Computed values

When TiMoSi [P4/nmm] is calculated with optB88-vdW, the energy of formation is -0.46 eV/atom.
We ran PET-MAD-S 1.6 (machine-learned potential) on Na₃Cu₂AuC₆ [C2/m, #12] and found that its bulk modulus is 48 GPa.
When NbTiN [P4/nmm, #129] is calculated with HSE06, the volume is 12.8 Å³/atom.
We ran PBEsol+DMFT on NbN [I4₁md, #109] (+2.4% biaxial strain in the (001) plane, other dimensions held) and found that its largest lasting moment of a d shell in the paramagnet is 0.000 μB and its largest instantaneous moment of a d shell is 1.576 μB.
We ran r2SCAN on TiAl5 [C2/m] and found that its volume is 16.0 Å³/atom.
We ran r²SCAN+D3(BJ) on Zn6TiO8 [Fm-3m] and found that its lowest optical phonon at the zone centre (negative if imaginary) is 68.78 cm⁻¹, its mean electronic relative permittivity is 4.692, its long-wavelength refractive index (mean over directions) is 2.166 and its birefringence (extraordinary less ordinary index) is 0.000.
When ZrHf2SSe5 [P3m1] (on the lattice of ZrPt2SSe5) is calculated with rVV10 (remark: without LO-TO splitting), the top optical phonon is 300 cm-1.
We ran LDA on BaMg [Pm3̄m, #221] and found that its calculated band gap is 0.00 eV.
We ran rSCAN on ZrNi₂Si₂ [I4/mmm, #139] and found that its density of states within about 0.2 eV of the Fermi level is 0.543 states/eV per atom.
When Sr6As3P [Cm] is calculated with PET-MAD-S 1.6 (machine-learned potential) (remark: doubtful: it relaxed to a cell whose proportions differ from the given one's by over 8%), the energy of formation is -1.32 eV/atom.
We ran r2SCAN on Ti₄CuInN₂ [P6̄m2, #187] and found that its volume is 13.3 Å³/atom.
When SrZnSeO5 [C2/c] is calculated with r2SCAN, the hole mass (harmonic mean over directions) is 2.073 m_e.
We ran HSE06 on defect chalcopyrite CdIn₂Te₄ (at 2 GPa) and found that its calculated smallest direct gap is 1.678 eV. When CdIn2Te4 (I-4) at ambient pressure is measured, the smallest direct gap is 1.25 eV.
When Hf₄PdAl [I422, #97] is calculated with HSE06 (remark: without LO-TO splitting), the top optical phonon is 336 cm-1.
We ran PBEsol on GeO₂ [Ima2, #46] (-1% uniaxial strain along [100]) and found that its volume is 19.3 Å³/atom. When unstrained GeO2 (P42/mnm) is measured, the volume is 9.23 Å³/atom (diffraction).
We ran PBEsol on Sr₂Sc₂O₂S₃ [C2/m, #12] and found that its lowest optical phonon at the zone centre (negative if imaginary) is 92.44 cm⁻¹, its mean electronic relative permittivity is 5.650 and its long-wavelength refractive index (mean over directions) is 2.377.
When Zr₂TiRh [P4/mmm, #123] is calculated with GAM, the energy of formation is -0.35 eV/atom.
When TiSn₂ [Fddd, #70] is calculated with PBEsol, the volume is 20.4 Å³/atom.
When delta-Sb₂Te (+2% biaxial strain in the (0001) plane) is calculated with BEEF-vdW, the volume is 34.6 Å³/atom.
When antiperovskite La3AlN [Pm-3m] is calculated with HSE06, the density of states within about 0.4 eV of the Fermi level is 0.373 states/eV per atom.
We ran HSE06 on Ba₂ErPO₆ [Fm3̄m, #225] and found that its net moment is 0.30 μB/atom.
When PtPdNi2Si2 [P4mm] is calculated with MACE-MPA-0 (machine-learned potential), the volume is 12.8 Å³/atom.
We ran PET-MAD-S 1.6 (machine-learned potential) on In₄AsPBi₂ [I4̄, #82] and found that its volume is 32.1 Å³/atom.
We ran PBEsol on In3AlAsSb3 [P3m1] (on the lattice of Ga3AlAsSb3) (remark: without LO-TO splitting) and found that its top optical phonon is 361 cm-1.
We ran GFN1-xTB (tight binding) on W₂TiMoSe₈ [Pmm2, #25] (+1.5% shear strain between [010] and [100]) (remark: doubtful: it relaxed to a cell whose proportions differ from the given one's by over 8%) and found that its density of states within about 0.4 eV of the Fermi level is 0.429 states/eV per atom, its energy relative to the unstrained cell is 0.092 meV/atom and its shear stress is 0.100 GPa.
When BiAsSe₃ [R3m, #160] is calculated with r²SCAN+D3(BJ), the volume is 25.8 Å³/atom.
We ran PBEsol on Sc₆SbAs₂Se₃ [C2/m, #12] and found that its bulk modulus is 88 GPa.
When Rb₂LiScF₆ [Fm3̄m, #225] is calculated with LDA, the calculated band gap is 6.80 eV.
We ran PBEsol on In₇Sn₂ [P3̄1m, #162] (+1.6% biaxial strain in the (11-20) plane) (remark: without LO-TO splitting) and found that its top optical phonon is 96 cm-1.
When Pt2CuB [P-3m1] is calculated with PBEsol, the density is 14.91 g/cm³, the mean distance to the nearest neighbour is 2.263 Å, the lattice constant a is 3.266 Å, the lattice constant c is 5.599 Å and the mean distance from the Cu site to its 6 nearest neighbours is 2.568 Å.
We ran MACE-MPA-0 (machine-learned potential) on Mg₃InGe₈ [R3̄m, #166] and found that its lowest optical phonon at the zone centre (negative if imaginary) is 45.18 cm⁻¹.
When GaAl₂P₃ [P3m1, #156] (at 0.5 GPa) is calculated with r2SCAN, the change in volume is -0.547 %.